DFT results

compound  space group  theory  minimum direct band gap (QSGW) [eV]  experimental value
BaW2O6  C2/m  QSGW  3.80  -
OsAl2  I4/mmm  QSGW  1.46  -
NaInTe2  #140  QSGW  2.19  -
FeSi-type RuSi  P213  QSGW  0.53  band gap = 0.31 eV (activated resistivity)
antifluorite Mg2Ge  Fm-3m  QSGW  2.04  smallest direct gap = 1.64 eV (antifluorite, E0 transition at k = 0, tentative assignment, electroreflectance)
Pd2P2O7  #15  QSGW  5.09  -